First-principles data

- monoclinic ZnTa2O6 (zinc tantalate) [C2/m]: HSE06 theoretical smallest direct gap 5.730 eV [experiment: ZnTa2O6 (Pbcn): band gap = 4.36 eV]
- orthorhombic MgLa2O4 [Imma], on the lattice of MgY2O4: DD-RSH-CAM theoretical smallest direct gap 4.883 eV
- Y2CS [R3m], -2.25% biaxial strain in the (11-20) plane, other dimensions held: LDA theoretical smallest direct gap 0.163 eV
- Ba2ZnNAs [P21/m]: r2SCAN theoretical smallest direct gap 0.973 eV
- Cd2Si3GeO10 [P-1]: r2SCAN theoretical smallest direct gap 3.797 eV
- rhombohedral ZnPbF6 [R-3]: WC theoretical smallest direct gap 2.062 eV
- trigonal KCaBiI6 [P312], +1.6% biaxial strain in the (0001) plane: DD-RSH-CAM theoretical smallest direct gap 4.559 eV
- ThNBr [P4/nmm], -1.5% biaxial strain in the (001) plane, other dimensions held: HSE06 (remark: doubtful: it relaxed to a cell whose proportions differ from the given one's by over 8%) theoretical smallest direct gap 4.078 eV, energy relative to the unstrained cell 6.539 meV/atom, mean in-plane stress, positive in tension -2.987 GPa
- cubic SnSe2 (tin diselenide) [Pa-3]: HSE06 (remark: doubtful) theoretical smallest direct gap 0.594 eV [experiment: SnSe2 (CdI2 type, P-3m1): smallest direct gap = 1.62 eV (single crystal, 300 K, forbidden direct transitions, optical absorption edge)]
- RbKLiTiOF5 [Imm2]: SCAN theoretical smallest direct gap 4.593 eV
- orthorhombic SrAl2O4 (strontium aluminate) [Pnma], at 10 GPa: DD-r²SCANH theoretical smallest direct gap 7.867 eV [experiment: SrAl2O4 (P21) at ambient pressure: band gap = 6.5 eV]
- trigonal MgCdZnS3 [P3m1], -3.6% biaxial strain in the (0001) plane, other dimensions held: HSE06 theoretical smallest direct gap 2.837 eV
- Mg2LaTaSe6 [R-3]: HSE06 theoretical smallest direct gap 1.289 eV
- Pb5CdS5Se [P3m1], +2% uniaxial strain along [0001], other dimensions held: HISS+SOC theoretical smallest direct gap 0.889 eV
- hexagonal TeAsCl [P63mc]: HSE06+D3 theoretical smallest direct gap 1.875 eV
- tetragonal Zn2GeTe4 [I-42m], +1.5% uniaxial strain along [100]: PBEsol theoretical smallest direct gap 0.757 eV
- orthorhombic MgInAlO4 [Imma]: PBEsol theoretical smallest direct gap 2.646 eV
- Sr2RuH6 [Fm-3m], +2% biaxial strain in the (001) plane: HSE06 theoretical smallest direct gap 3.647 eV
- orthorhombic Ag2ZnSnS2Te2 [Fmm2]: TASK theoretical smallest direct gap 0.282 eV
- monoclinic Na2Tl3Br5 [C2/m]: r2SCAN theoretical smallest direct gap 3.174 eV
- ZnS [P3m1]: optB86b-vdW theoretical smallest direct gap 2.115 eV [experiment: ZnS (β, zincblende, F-43m): band gap = 3.84 eV]
- Hf2ZrS2Se4 [C2/m]: HSE06+D3(BJ) theoretical smallest direct gap 1.192 eV, hole mass (harmonic mean over directions) 0.424 m_e, shear modulus (Hill average) 32.02 GPa, Young's modulus (Hill average) 77.11 GPa, Poisson's ratio (Hill average) 0.204
- tetragonal CdGa2Se4 (cadmium gallium selenide) [P-42m]: HSE06 theoretical smallest direct gap 2.014 eV [experiment: CdGa2Se4 (I-4): smallest direct gap = 2.5 eV (photoconductivity)]
- monoclinic Au2Al2Se3S [Pm]: DSH theoretical smallest direct gap 3.413 eV
- tetragonal GaAlN2 [P-4m2], +0.8% biaxial strain in the (001) plane: GW (G0W0@r²SCAN) (remark: doubtful: the differences between the cells may be largely numerical noise or rounding) theoretical smallest direct gap 4.305 eV
- KNa2Au3SbP [R3m], -1.6% biaxial strain in the (0001) plane: HSE06 theoretical smallest direct gap 0.816 eV, energy relative to the unstrained cell 2.088 meV/atom, mean in-plane stress, positive in tension -0.857 GPa
- FrLuS2 [P63/mmc]: r2SCAN theoretical smallest direct gap 2.840 eV
- tetragonal Cs2TaSBr5 [I4mm]: HSE06 theoretical smallest direct gap 2.952 eV
- AlTaO4 [C2/m]: HSE06 theoretical smallest direct gap 6.155 eV
- tetragonal MgIn2SnAs4 [I-42m], +0.5% biaxial strain in the (001) plane: evGW0@r²SCAN theoretical smallest direct gap 0.873 eV
- rhombohedral Mg2Zn2S3Te [R3m], +1.5% biaxial strain in the (0001) plane: r²SCAN+rVV10 theoretical smallest direct gap 0.812 eV
- trigonal Pb4Cd2Se5Te [P-3m1], +1.5% biaxial strain in the (0001) plane: DSH theoretical smallest direct gap 0.730 eV